DFT results

2H-BaMnO3 (space group P63/mmc) was studied in rSCAN (remark: not the ground state; doubtful: it includes the strain energy of another functional's geometry), where its E_form equals -2.58 eV per atom.
ordered W₀.₂₅Mo₀.₇₅Se₂ (space group Pmm2) (-3.6% biaxial strain parallel to (010)) was studied in rev-vdW-DF2, where its lattice parameter a equals 3.183 Å, its b lattice parameter equals 13.31 Å, its cell length c equals 5.515 Å, its calculated density equals 7.839 g cm⁻³, its average nearest-neighbor distance equals 2.517 Å and its shortest Mo–neighbor distance in the first coordination shell equals 2.516 Å.
ZrSnSr₂S₂O₄ (space group I4/m) was studied in AM05, where its E_form equals -2.24 eV per atom.
Within DFT-PBEsol, shandite-type Pb₂Pd₃S₂ (+2% [112̄0] uniaxial strain) is found to have a strain energy of 1.069 meV/atom and a uniaxial tensile stress (negative in compression) of 0.910 GPa.
Within SevenNet-l3i5+D3(BJ) (machine-learned potential), CsCl-type CsAu (space group Pm-3m) (+2.4% uniaxial strain along [001]) (remark: without LO-TO splitting) is found to have a highest phonon wavenumber at q = 0 (without LO–TO splitting) of 60 cm-1.
Ta₂Se₅ (space group I4/mmm) was studied in DFT-PBE, where its E_form equals -0.27 eV per atom.
Within rigid-ion Morse (force field), dimagnesium silicate (space group P3̄m1) (+3% biaxial strain parallel to (101̄0)) is found to have a mean atomic volume of 11.2 Å³ per atom. Measurements on unstrained Mg2SiO4 (Pnma) find a volume of 10.37 Å³/atom (295 K, diffraction).
ZnHgSSe (space group R3m) was studied in MACE-MPA-0 (machine-learned potential), where its polycrystalline shear modulus in the Voigt-Reuss-Hill approximation equals 19.18 GPa, its Hill-averaged Young's modulus equals 51.30 GPa, its C11 equals 80.94 GPa, its C12 equals 37.29 GPa, its C13 equals 33.39 GPa and its C33 equals 104.4 GPa.
Within DFT-PBEsol, alpha-chromium sesquioxide (+0.5% biaxial strain parallel to (0001)) is found to have a lattice parameter a of 4.878 Å, a cell length c of 13.67 Å, a calculated density of 5.375 g cm⁻³, an average nearest-neighbor distance of 1.945 Å, a shortest O–neighbor distance in the first coordination shell of 1.945 Å and a largest O–ligand distance in the first coordination shell of 2.002 Å. As measured, unstrained Cr2O3 (R-3c) has a = 4.961, c = 13.599 Å. As measured, unstrained Cr2O3 (corundum, R-3c) has a density of 5.21 g/cm³.
ZrWS₃Se (space group P3m1) was studied in DFT (LDA) (remark: doubtful), where its DOS near E_F (about ±0.2 eV) equals 0.243 states/eV per atom.
Within PET-OMat-S (machine-learned potential), ordered Cs₀.₅Rb₀.₅H (space group P4/mmm) is found to have a lowest optical-branch frequency at the BZ center (negative for an imaginary mode) of 16.29 cm-1.
Within r2SCAN+rVV10, Pb₂CdMgO₄ (space group I4mm) is found to have a mean atomic volume of 17.5 Å³ per atom.
Within GW (G0W0@PBE), ordered Hf₀.₅Zr₀.₅O₂ (space group P4̄m2) (+2% [100] uniaxial strain) is found to have a computed min. direct gap of 5.824 eV.
Within DFT-PBEsol, Mn₃Pt (space group Pm3̄m) (lattice parameters set to PtNi₃ values) (remark: doubtful) is found to have a DOS near E_F (about ±0.2 eV) of 1.226 states/eV per atom.
Within MACE-MPA-0 (machine-learned potential), ordered AlP₀.₅Sb₀.₅ (space group R3m) (remark: without LO-TO splitting) is found to have a highest phonon wavenumber at q = 0 (without LO–TO splitting) of 408 cm-1.
Within DFT (LDA), Ge2SbGaS5 (space group P3m1) (remark: doubtful: the gap is so narrow that the bands may be inverted) is found to have a conduction-band effective mass of 0.26 mₑ.
A sheet of ZrS2 (+1.5% uniaxial strain along a shortest lattice vector) was studied in DFT (LDA), where its lowest optical-branch frequency at the BZ center (negative for an imaginary mode) equals 158.5 cm-1.
Within PET-OMat-S (machine-learned potential), eldfellite (FeNaS₂O₈) is found to have a bulk modulus B of 38 GPa.
ordered InP₀.₅As₀.₅ (space group P3m1) (-1% [0001] uniaxial strain) was studied in GW (G0W0@PBE), where its computed bandgap energy equals 0.66 eV.
Cd₂Ca (space group Imma) (lattice parameters set to CaZn₂ values) was studied in WC, where its DOS near E_F (about ±0.2 eV) equals 0.446 states/eV per atom.
CuSiSb2 (space group P4/mmm) (at 4 GPa) was studied in AM05, where its DOS near E_F (about ±0.2 eV) equals 0.483 states/eV per atom.
Within DFT-PBE, RuTaP₂ (space group Pmm2) is found to have a DOS near E_F (about ±0.2 eV) of 0.503 states/eV per atom and an average electron speed at the Fermi level of 3.934 10⁵ m/s.
Within PET-OMat-S (machine-learned potential), lithium iron(II) phosphate (space group R3̄) (remark: not the ground state) is found to have a polycrystalline shear modulus in the Voigt-Reuss-Hill approximation of 22.03 GPa, a Hill-averaged Young's modulus of 60.31 GPa, a C11 of 147.4 GPa, a C12 of 57.17 GPa, a C13 of 41.68 GPa and a C33 of 120.4 GPa.
Within MACE-MPA-0 (machine-learned potential), GeSc₂Se₂Te₂ (space group I4̄m2) is found to have a mean atomic volume of 26.7 Å³ per atom.